crystal  symmetry  case  method  mean atomic volume [Å³ per atom]  expt.
lithium bismuth niobium oxide (LiBi2NbO6)  Pm  +2% isotropic strain within the (010) plane  DFT-PBEsol  16.4  -
Mg4GeSiO8  P3m1  +1.6% [0001] uniaxial strain  PET-MAD-S 1.6 (machine-learned potential)  10.8  -
Si6O  P-31m  -  DFT (LDA)  13.4  -
ordered InP0.25As0.75  R3m  +4.5% isotropic strain within the (0001) plane  LAK  31.1  -
intermetallic La2IrIn8  P4/mmm  +3.6% isotropic strain within the (001) plane  CHGNet 0.3.0 (machine-learned potential)  26.3  unstrained La2IrIn8 (P4/mmm): volume 24.79 Å³/atom (293 K, diffraction)
ZnIn2Te4  I-4  at 3 GPa  DFT-r2SCAN  31.5  -
nickel gallium antimonide (Ni2GaSb)  Pmn2_1  +2.4% isotropic strain within the (001) plane  DFT-PBEsol  14.8  -
lead bismuth ruthenium oxide (PbBi2RuO6)  Pmm2  -  DFT-r2SCAN  16.4  -
PtPb  P63/mmc  -  DFT-PBEsol  21.9  volume 21.49 Å³/atom (diffraction)
ScBN2  P-6m2  -  DFT (LDA)  12.7  -
CoNiGeSi  P2_1  -1.2% [100] uniaxial strain  DFT-PBE  11.9  -
WSe3  P21/c  -  PET-OMAD-S (machine-learned potential)  22.1  -
Ag6TeSe5  P3m1  -0.75% uniaxial strain along [0001]  PET-OMat-S (machine-learned potential)  26.7  -
ordered InAs0.5Sb0.5  P-4m2  at a pressure of 4.5 GPa  SevenNet-l3i5 (machine-learned potential)  30.2  -
TaNb3Co8  P3m1  spins ferromagnetic  DFT-PBEsol  12.2  -
GaBP2  P3m1  +2% isotropic strain within the (0001) plane  DFT (LDA)  15.8  -